{"formula": "monoclinic CoNbO4", "sg": "C2/m, no. 12", "case": "spin polarization neglected", "xc": "r2SCAN+U", "atomic volume [Å³/atom]": 11.8, "experimental value": "CoNbO4 (C2/m): volume 11.76 Å³/atom (diffraction)"}
{"formula": "tetragonal CrCoPt2", "sg": "P4/mmm, no. 123", "xc": "DFT-PBE", "largest atomic magnetic moment [μB]": 2.39, "saturation magnetisation μ_0M_s [T]": 0.00, "absolute value of the spin polarization at E_F [%]": 0.0, "energy gain of the FM state over the most stable alternative spin configuration [meV per magnetic atom]": -150}
{"formula": "zinc-blende magnesium telluride", "xc": "HSEsol", "magnetic moment [μB/atom]": 0.00}
{"formula": "tetragonal LuCr2Al4", "sg": "I4/mmm, no. 139", "xc": "DFT-r2SCAN", "formation energy [eV atom⁻¹]": -0.29}
{"formula": "orthorhombic CaO2H2", "sg": "Pmmn, no. 59", "xc": "DFT-PBE", "D_calc [g cm⁻³]": 2.18, "cohesive energy per atom [eV atom⁻¹]": 4.31, "experimental value": "CaO2H2 (P-3m1): cohesive energy 2097.9 kJ/mol (298 K, standard enthalpy of atomisation); CaO2H2 (hexagonal, P-3m1): density 2240 kg/m³ (298 K)"}
{"formula": "trigonal LaNpIr3In", "sg": "P-3m1, no. 164", "xc": "DFT-r2SCAN", "atomic volume [Å³/atom]": 19.9}
{"formula": "hexagonal Na2AgSb", "sg": "P63/mmc, no. 194", "xc": "r2SCAN+rVV10", "atomic volume [Å³/atom]": 24.7, "experimental value": "Na2AgSb (Cmcm): volume 26.50 Å³/atom (diffraction)"}
{"formula": "EuNiSn2", "sg": "Cmcm", "xc": "DFT-r2SCAN", "D_calc [g cm⁻³]": 8.20, "decomposition energy (negative if stable) [meV per atom]": 38, "cohesive energy per atom [eV atom⁻¹]": 3.86, "electronic DOS g(E_F) [per eV per atom]": 0.48}